TaSnO₃F (Cc) by r2SCAN => E_f -2.7 eV/atom
Be₂Ir₃Ni (Cmcm) by r2SCAN => E_f -0.3 eV/atom
PdV₂ (Fmmm) by PBEsol => E_f -0.2 eV/atom
RuWU₂B₈ (Amm2), without spin polarization by r2SCAN => E_f -0.5 eV/atom
MoLi₂O₃ (C2/m) by r²SCAN+U => E_f -2.2 eV/atom
AlCaLi₂ (Fm3̄m) by PBE => E_f -0.1 eV/atom
AlSrLiF₆ (LiSAF) by r2SCAN => E_f -3.9 eV/atom
Hf8TiSi7O32 (I-42m) by r²SCAN+rVV10 => E_f -3.5 eV/atom
Cd₂TaB₃O₉ (C2/c) by r²SCAN+rVV10 => E_f -2.4 eV/atom
MnRbAs (P4/nmm) by r²SCAN+rVV10 => E_f -0.7 eV/atom
HfK₂Se₃ (P3̄1m) by r²SCAN+rVV10 => E_f -1.5 eV/atom
Pb₂KSbTe₄ (R3m) by r²SCAN+rVV10 => E_f -0.5 eV/atom
SnPbI₄ (Pmc2₁) by rev-vdW-DF2 => E_f -0.6 eV/atom
Li₇B₂ (Pmmn) by r2SCAN => E_f -0.1 eV/atom
ScAlSe3 (Ama2) by HSE06+D3 => E_f -1.4 eV/atom
RuMoGe (Pnma) by r2SCAN => E_f -0.1 eV/atom
Heusler GaTaRu₂ (Fm3̄m) by r2SCAN => E_f -0.7 eV/atom
WIn₆O₁₂ (R3̄) by r2SCAN => E_f -1.9 eV/atom
RbGeTaS5 (P-1) by r²SCAN+rVV10 => E_f -1.0 eV/atom
YSe₂ (P4/nmm) by r²SCAN+rVV10 => E_f -1.8 eV/atom
In₂Cd₇Te₁₀ (C2) by r²SCAN+rVV10 => E_f -0.5 eV/atom
ZrThY (I4mm) by r2SCAN => E_f 0.1 eV/atom
tetragonal PbTiO3 (P4mm) by r2SCAN => E_f -2.5 eV/atom [lab value: formation enthalpy = -1191 kJ/mol (single crystal, 298 K, Knudsen effusion mass spectrometry with DSC heat capacities)]
La4O5S (P-3m1) by r2SCAN => E_f -3.6 eV/atom
LiF (P6₃mc) by r2SCAN => E_f -3.1 eV/atom [lab value: LiF (Fm-3m): formation enthalpy = -147.45 kcal/mol (single crystal, 298.15 K)]
BaLi₂GeSe₄ (I4̄2m) by r2SCAN => E_f -1.3 eV/atom
SrPbS2 (I41/amd) by r2SCAN => E_f -1.6 eV/atom
BeRh₃H (P4/mmm) by PBEsol => E_f -0.2 eV/atom
RhPS (P2₁3) by r2SCAN => E_f -0.9 eV/atom
BePt₃Li₃B (P6̄) by r2SCAN => E_f -0.6 eV/atom
SbAsO₄ (I4₁) by r2SCAN => E_f -1.3 eV/atom
MoNb₃K₃O₁₂ (R3m) by r2SCAN => E_f -2.6 eV/atom